DFT results

formula; symmetry; case; experiment; theory; remark; result
Pb2YNbO6; Fm-3m; -; -; SevenNet-l3i5 (machine-learned potential); -; ΔHf -2.2 eV atom⁻¹
MgZn2O3; Imm2; -; -; SevenNet-l3i5 (machine-learned potential); -; total energy with respect to the Cm structure 0.23 meV atom⁻¹
SiSn; P6_3mc; -; -; MS2; -; calculated band gap 0.6 eV
β-LiGaO2; -; -0.5% biaxial strain parallel to (010); -; PET-OMat-S (machine-learned potential); -; "strain energy 0.277 meV atom⁻¹; avg. in-plane stress (+ = tension) -0.794 GPa"
TiSn3S8; R-3m; +2% uniaxial strain along [11-20]; -; DFT-LDA; -; calculated Eg (direct) 0.347 eV
Pt3Te2; -; 2D sheet, biaxial in-plane strain ε = -2%; -; DFT (PBE); without LO-TO splitting; highest optical phonon frequency at Γ 181 1/cm
SbSe3; P4/mmm; -; -; DFT (r2SCAN); -; mean atomic volume 24 Å³/atom
TlBiS2; R-3m; -; band gap = 0.4 eV; HSE06@PBE; -; calculated band gap 0.6 eV
Cd2AsCl; R-3m; at a pressure of 6 GPa; -; DFT (r2SCAN); -; "electronic density of states near the Fermi level (within about 0.2 eV) 0.175 states/eV per atom; avg. Fermi velocity vF 5.747 10⁵ m/s"
LaTaO4; P-4m2; constrained to the YTaO4 lattice; unstrained LaTaO4 (P21/c): highest zone-centre phonon = 832 cm⁻¹ (polycrystal, 97.5% dense, infrared reflectivity fit); DFT (PBE); without LO-TO splitting; highest optical phonon frequency at Γ 711 1/cm
Sr3P4; Fdd2; -; -; r²SCAN+rVV10; doubtful: it includes the strain energy of another functional's geometry; ΔHf -1.1 eV atom⁻¹
Sb2Te3; -; 2D sheet; -; DFT (PBE); -; E_vac − E_CBM 4.2 eV